Calculated properties

Crystal	Symmetry	Case	expt.	Functional	Remark	Result
Eu4GeSTe4	I4mm, No. 107	-	-	DFT (PBEsol)	-	density 6.793 g/cm^3; mean nearest-neighbor separation 2.970 Å; lattice parameter a 4.385 Å; lattice parameter c 31.10 Å; mean distance d_avg of the 6 nearest atoms from the Eu site 3.116 Å
HfNbMoS6	R3, No. 146	-	-	HSE06 hybrid DFT	not the ground state	calculated energy gap 0.0 eV
ZrPt4S4Se6	P3m1, No. 156	-	-	DFT-LDA	doubtful: it includes the strain energy of another functional's geometry	formation energy from the elements -0.7 eV atom⁻¹
SrPd5Ga2	Immm	+1.2% biaxial strain in the (100) plane	-	DFT (PBEsol)	-	average volume per atom 18 A^3/atom
Hf2Zr2O	P4/mmm	-	-	DFT-LDA	-	formation energy from the elements -1.3 eV atom⁻¹
Ag2UO4	Cmmm, No. 65	-	-	LDA+U	-	electron effective mass 0.93 m_e
YGaCl6	Fm-3m, No. 225	-	-	r2SCAN meta-GGA	doubtful	hole eff. mass (directional harmonic avg.) 1.558 m_e
Na2MgBr2Cl2	I4/mmm, No. 139	-	-	DFT (PBEsol)	-	formation energy from the elements -1.7 eV atom⁻¹
BaSiP2O8	C2/m, No. 12	under biaxial strain of -1.6% in the (001) plane	-	r2SCAN meta-GGA	-	electron effective mass 0.55 m_e
CuNiO2	R-3m	-	-	vdW-DF-C09	-	average DOS within approximately ±0.2 eV of the Fermi level 0.557 states/eV per atom; ⟨vF⟩ 2.162 10⁵ m/s; spin polarization ratio near the Fermi energy 78.71 %; largest atomic spin magnetic moment 0.758 Bohr magnetons
NbIrCu4	F-43m, No. 216	-	-	DFT-LDA	-	bulk elastic modulus 258 GPa
CoPtNiSi3	Pmm2, No. 25	-2.4% strain applied along the [100] axis	-	r2SCAN+rVV10	-	calculated energy gap 0.0 eV
ZrCu4Mg	F-43m, No. 216	-	-	HSE06 hybrid DFT	without LO-TO splitting	highest optical phonon frequency at Γ 292 cm-1
SrHgIn3	I4mm, No. 107	in the SrCuIn3 lattice	-	HSEsol	-	calculated energy gap 0.0 eV
C6H5N3OS	P2_1, No. 4	-	-	ωB97X	-	calculated energy gap 8.2 eV
Pt10AlGaAs2	I4/mmm	-	-	optB86b-vdW	-	average DOS within approximately ±0.4 eV of the Fermi level 0.235 states/eV per atom
UAsTe	P4/nmm	-	UAsTe (I4/mmm): saturation moment per atom 0.43 μB (magnetization)	optB86b-vdW	-	total magnetic moment per atom 0.8 μB per atom
InSbSTe2	Imm2, No. 44	-	-	SevenNet-l3i5 (machine-learned potential)	-	frequency of the lowest Γ-point optical mode (negative values denote imaginary frequencies) -107.3 cm-1
Si2H2Cl4	P2_1/c, No. 14	+1.5% strain applied along the [001] axis	-	r2SCAN+rVV10	doubtful	electron effective mass 1.82 m_e
Sr2RuAlO6	Fm-3m, No. 225	under biaxial strain of +1% in the (001) plane	-	MACE-MPA-0 (machine-learned potential)	not the ground state	strain energy Es 1.853 meV atom⁻¹; ⟨σ∥⟩ (tension positive) 2.471 GPa
Zn3Al4Ga	R-3m, No. 166	[1-100], [11-20] shear strain component = +3.6%	-	r2SCAN meta-GGA	-	average DOS within approximately ±0.2 eV of the Fermi level 0.326 states/eV per atom; strain energy Es 1.254 meV atom⁻¹; shear component of the stress tensor 0.761 GPa
MgBeSnPbAs4	C2	C2 order	-	SCAN0	doubtful: it includes the strain energy of another functional's geometry	total energy with respect to the I-4-ordered phase -4.940 meV atom⁻¹
BaZn2O3	Immm	-	-	SevenNet-0 (machine-learned potential)	-	Voigt–Reuss–Hill shear modulus 43.14 GPa; E_VRH 114.4 GPa; VRH Poisson's ratio 0.326; polycrystalline P-wave velocity 5.141 km/s; transverse elastic wave velocity in the polycrystal 2.614 km/s; elastic Debye temperature θD 363.1 K
CrAu2	I4/mmm, No. 139	-	-	BLYP	-	total magnetic moment per atom 0.0 μB per atom
Fe3Pt4Al	Pmmm, No. 47	-	-	DFT (PBEsol)	-	lattice parameter a 3.672 Å; unit cell dimension b 3.850 Å; lattice parameter c 7.694 Å; density 14.88 g/cm^3; mean nearest-neighbor separation 2.631 Å
LaSbO4	I4_1/a, No. 88	-	-	HSE06 hybrid DFT	-	calculated energy gap 4.6 eV
RhCo	Pm-3m, No. 221	-	-	r2SCAN meta-GGA	-	average DOS within approximately ±0.2 eV of the Fermi level 0.655 states/eV per atom; ⟨vF⟩ 5.326 10⁵ m/s; spin polarization ratio near the Fermi energy -76.04 %; largest atomic spin magnetic moment 2.248 Bohr magnetons
U2NiHgSn2	P-6m2, No. 187	-	-	HSE06 hybrid DFT	-	average DOS within approximately ±0.2 eV of the Fermi level 0.534 states/eV per atom; spin polarization ratio near the Fermi energy 19.67 %; largest atomic spin magnetic moment 2.241 Bohr magnetons
Fe2InS2	I4/mmm	-	-	DFT (PBEsol)	-	average volume per atom 16 A^3/atom
Ir3Ag2Cu2	I4mm, No. 107	-	-	SevenNet-l3i5 (machine-learned potential)	-	Voigt–Reuss–Hill shear modulus 60.25 GPa; E_VRH 162.2 GPa; elastic stiffness c11 331.4 GPa; elastic stiffness c12 97.03 GPa; elastic stiffness c13 137.4 GPa; elastic stiffness c33 203.1 GPa
ordered Zr0.5Ti0.5GeSe	P4mm, No. 99	in the ZrTiSi2Se2 lattice	-	HSE06 hybrid DFT	-	calculated energy gap 0.0 eV
Ta3Cu4	I4/mmm, No. 139	-	-	MS-B86bl	-	average volume per atom 14 A^3/atom